Simulation summary

hybrid DFT (HSE06) predicts that monoclinic MgTeO4 [P2/c] has a calculated Eg (direct) of 3.91 eV, a calculated density of 5.44 g/cm^3 and a formation energy with respect to competing phases of -50 meV per atom.
hybrid DFT (HSE06) gives CsNbO3 [C2/m] a calculated Eg (direct) of 4.41 eV.
hybrid DFT (HSE06) gives BiSb3O6 [R-3m] a calculated Eg (direct) of 3.88 eV.
DFT (r2SCAN) gives monoclinic Ra2BiF7 [Cm] a calculated Eg (direct) of 5.73 eV.
hybrid DFT (HSE06) predicts that orthorhombic CsLiHfSe3 [Cmcm] has a calculated Eg (direct) of 1.98 eV.
hybrid DFT (HSE06) gives monoclinic CsPdTe2 [C2/m] a calculated Eg (direct) of 1.18 eV.
DFT (r2SCAN) gives rhombohedral ZrSn(BO3)2 [R-3] a calculated Eg (direct) of 3.80 eV.
hybrid DFT (HSE06) predicts that trigonal TbCuTe2 [P3m1] (remark: 4f levels left out) has a calculated Eg (direct) of 2.08 eV.
HSE06+D3 predicts that trigonal In2Se3 (indium sesquiselenide) [P-3m1] has a calculated Eg (direct) of 1.17 eV, a calculated density of 6.28 g/cm^3 and a formation energy with respect to competing phases of 9 meV per atom. In experiments on In2Se3 (P63/mmc), the density is 5.67 g/cm³. In experiments on In2Se3 (phase not stated), the smallest direct gap is 1.42 eV (direct).
DFT (r2SCAN) gives tetragonal SrBi2Al2O7 [I4/mmm] a calculated Eg (direct) of 3.13 eV.
hybrid DFT (HSE06) predicts that LiAgTa2O6 [R3] has a calculated Eg (direct) of 3.90 eV and a calculated Eg (with SOC) of 3.81 eV.
hybrid DFT (HSE06) gives cubic lanthanum gallium oxide a calculated Eg (direct) of 5.00 eV, a calculated density of 7.34 g/cm^3 and a formation energy with respect to competing phases of 60 meV per atom. In experiments on LaGaO3 (orthorhombic perovskite, Pnma), the band gap is 4.4 eV. In experiments on LaGaO3 (perovskite, Pnma), the density is 7.208 g/cm³ (from unit-cell volume).
hybrid DFT (HSE06) gives orthorhombic Na2SiO3 (disodium metasilicate) [Cmc21] a calculated Eg (direct) of 5.99 eV, a calculated density of 2.62 g/cm^3 and a formation energy with respect to competing phases of -54 meV per atom. In the lab, it shows a density of 2.61 g/cm³ (orthorhombic, 293 K).
hybrid DFT (HSE06) predicts that monoclinic AuVO3 [C2/m] has a calculated Eg (direct) of 1.67 eV.
hybrid DFT (HSE06) predicts that rhombohedral CaCS3 [R-3c] has a calculated Eg (direct) of 2.62 eV, a calculated density of 2.13 g/cm^3 and a formation energy with respect to competing phases of 288 meV per atom.
hybrid DFT (HSE06) predicts that CaSb3O4Br3 [I4mm] has a calculated Eg (direct) of 1.92 eV.
hybrid DFT (HSE06) predicts that rhombohedral Zr3N4 (trizirconium tetranitride) [R-3m] has a calculated Eg (direct) of 2.06 eV. As measured, Zr3N4 (cubic Th3P4 type, I-43d) has a band gap of 1.6 eV (direct; spectroscopy combined with theory, soft X-ray spectroscopy).
hybrid DFT (HSE06) gives BiSbS2I2 [P21/m] a calculated Eg (direct) of 2.29 eV.
hybrid DFT (HSE06) predicts that K2O2 [Cmce] has a calculated Eg (direct) of 4.23 eV.
hybrid DFT (HSE06) predicts that hexagonal diyttrium dioxide sulfide [P-3m1] has a calculated Eg (direct) of 4.40 eV.
hybrid DFT (HSE06) gives cubic Bi2HgS4 [Fd-3m] a calculated Eg (direct) of 1.33 eV. Experiment gives Bi2HgS4 (C2/m) a band gap of 1.41 eV (powder, diffuse reflectance).
hybrid DFT (HSE06) gives Ti2N2IBr [Cmcm] a calculated Eg (direct) of 0.66 eV.
hybrid DFT (HSE06) gives Hg2Te3O8 [C2/c] a calculated Eg (direct) of 4.09 eV, a calculated Eg (with SOC) of 3.94 eV, a calculated density of 6.25 g/cm^3 and a formation energy with respect to competing phases of 23 meV per atom.
hybrid DFT (HSE06) predicts that orthorhombic ZnGaPS [Pmn21] has a calculated Eg (direct) of 2.76 eV, a calculated density of 4.06 g/cm^3 and a formation energy with respect to competing phases of 29 meV per atom.